Simulation summary

DFT (LDA) run on GeSb (Fm-3m), (001) surface, 5.7 Å film finished: work function = 4.79 eV
DFT-PBEsol run on Al₇InP₂As₂Sb₄ (Cm) finished: hole mass (harmonic mean over directions) = 0.252 m_e, energy of mixing from In4PAsSb2 and Al4PAsSb2 in the Pm structure = 9.307 meV/atom
GFN1-xTB (tight binding) run on germanium carbide (C2), substitutional Ga impurity at the Ge site (Ga_Ge) (site 1 of 3), site fraction 1/15 finished: density of states within about 0.4 eV of the Fermi level = 0.301 states/eV per atom
DFT-r2SCAN run on trirutile-type magnesium ditantalate finished: computed smallest direct gap = 3.403 eV [lab value: band gap 4.28 eV (absorption edge in optical transmission)]
DFT-PBEsol run on Ti₄CN₃ (Pm3̄m), neutral vacant Ti site (Va_Ti) (next to 6 N), 32-atom simulation cell finished: density of states within about 0.4 eV of the Fermi level = 0.322 states/eV per atom
rev-vdW-DF2 run on niobium(IV) selenide (Cm) finished: volume = 22.4 Å³/atom [lab value: NbSe2 (P-6m2): volume 21.56 Å³/atom (diffraction)]
HSE06@PBE run on Rb2SnF6 (P-3m1), (10-10) surface, 10.7 Å film finished: computed smallest direct gap = 7.670 eV
DFT-PBEsol run on β-YPS, substitutional Al impurity at the Si site (Al_Si), 16.7% Al-doped finished: net spin moment of the cell = 1 μB, largest spin moment on one atom = 0.229 μB
DFT (LDA) run on cadmium monosulfide (P6₃/mmc) finished: volume = 19.8 Å³/atom [lab value: CdS (F-43m): volume 24.81 Å³/atom (diffraction)]
LDA (VWN) run on Ga₄TeSSe₂ (P3m1) finished: electron effective mass = 0.09 m_e
DFT-HSE06 run on Sn2SiGe3 (Cm), (010) surface, 4.3 Å film, hydrogen-capped finished: computed smallest direct gap = 2.697 eV
SevenNet-l3i5+D3(BJ) (machine-learned potential) run on BiSb₃Se₆ (R3m) finished: shear modulus (Hill average) = 19.07 GPa, Young's modulus (Hill average) = 49.81 GPa, elastic constant C11 = 77.26 GPa, elastic constant C12 = 31.94 GPa, elastic constant C13 = 32.25 GPa, elastic constant C33 = 48.34 GPa
DFT-r2SCAN run on Al₃As₂Sb (P3m1), (112̄0) facet, t_film = 10.3 Å finished: ionization potential = 5.28 eV
PET-OMat-S (machine-learned potential) run on YScN2 (P3m1), neutral N interstitial, 36-atom cell, from the pure elements finished: formation energy = 2.53 eV
DFT-r2SCAN run on Zr₂TiPdSi₄ (Pm), substitutional Ga impurity at the Si site (Ga_Si) (site 2 of 4), 25% Ga-doped finished: lattice constant b = 3.770 Å, mean distance from the doped site to its 9 nearest neighbours = 2.743 Å, change in volume per atom = 1.104 %
DFT-r2SCAN run on Ga₃AsSb₂ (I4̄m2), neutral vacant As site (Va_As), 30-atom simulation cell finished: computed gap between filled and empty levels = 0.000 eV
DFT-PBEsol run on YScAlN₃ (P3m1), neutral Al-on-Y antisite defect (Al_Y), 24-atom cell, μi = μi(pure element) finished: formation energy = 1.47 eV
DFT-PBEsol run on Mn3O4 (I41/amd) (remark: not the ground state; doubtful: the moment doesn't fit the electron count, so bands are partly filled on this k-mesh) finished: largest spin moment on one atom = 4.237 μB [lab value: ordered moment 3.78 μB (hausmannite, for Mn, 29 K, tetrahedral A site)]
DFT-PBEsol run on BaSrF₂I₂ (P2₁/m), substitutional O impurity at the F site (O_F) (next to 1 Ba, 2 F and 2 Sr), site fraction 1/8 finished: net spin moment of the cell = 0.999 μB, largest spin moment on one atom = 0.513 μB
DFT-r2SCAN run on Hf₄Ni₄AlSn (P4/m) (remark: doubtful: it includes the strain energy of another functional's geometry) finished: energy of mixing from Hf2Ni2Sn and Hf2Ni2Al in the P4/mbm structure = -9.336 meV/atom
revPBE run on Cd2As3I (C2/c), (001) surface, 11.7 Å film finished: electron affinity = 4.60 eV
DFT-PBEsol run on HfTaMoNb₂C₅ (Imm2) (remark: doubtful: it includes the strain energy of another functional's geometry) finished: formation energy = -0.58 eV/atom
DFT-r2SCAN run on TaNbC₂ (P6̄m2), substitutional Hf impurity at the Nb site (Hf_Nb), 25% Hf-doped finished: density of states within about 0.4 eV of the Fermi level = 0.634 states/eV per atom
DFT-PBEsol run on Hf₂Zr₂Se₄Te₃S, two-dimensional crystal (remark: doubtful: the cell and its end members may not have kept one structure) finished: energy of mixing from Hf4Se4Te3S and Zr4Se4Te3S as such sheets = -1.547 meV/atom
DFT (LDA) run on NaLaZnCd₃P₄ (Pm) (remark: doubtful: it includes the strain energy of another functional's geometry) finished: energy of mixing from NaLaCd4P4 and NaLaZn4P4 in the P2/m structure = 16.95 meV/atom
PBE+D3(BJ) run on BiSbSe3 (R3m), sheet, 2 layers finished: mean distance to the nearest neighbour = 2.860 Å, height between the outermost atoms = 16.42 Å, mean spacing of the layers = 9.468 Å
PET-MAD-S 1.6+D3(BJ) (machine-learned potential) run on Pt₄SeS₅Te₂, two-dimensional crystal finished: formation energy = -0.39 eV/atom
MS2 run on Pt₈Ge₃Si₅ (Pm), neutral vacant Ge site (Va_Ge) (next to 2 Ge and 6 Pt), 32-atom simulation cell finished: density of states within about 0.4 eV of the Fermi level = 0.249 states/eV per atom
DFT-PBEsol run on MoZn7 (Fm-3m), neutral Mo vacancy, 32-atom cell, Mo-rich finished: formation energy = 2.22 eV
DFT (LDA) run on 2H-tungsten(IV) telluride finished: computed band gap = 0.80 eV [lab value: WTe2 (6-layer polytype, Pmn21): band gap 0.03 eV (film, doped, 2 layers, 10 K, ARPES)]
SCAN run on MnP-type platinum monogermanide (remark: doubtful: it includes the strain energy of another functional's geometry) finished: formation energy = -0.63 eV/atom [lab value: formation enthalpy -90.79 kJ/mol (direct synthesis calorimetry)]
PET-OMAD-S (machine-learned potential) run on scandium orthoaluminate perovskite finished: volume = 9.3 Å³/atom [lab value: volume 9.30 Å³/atom (283 K, diffraction)]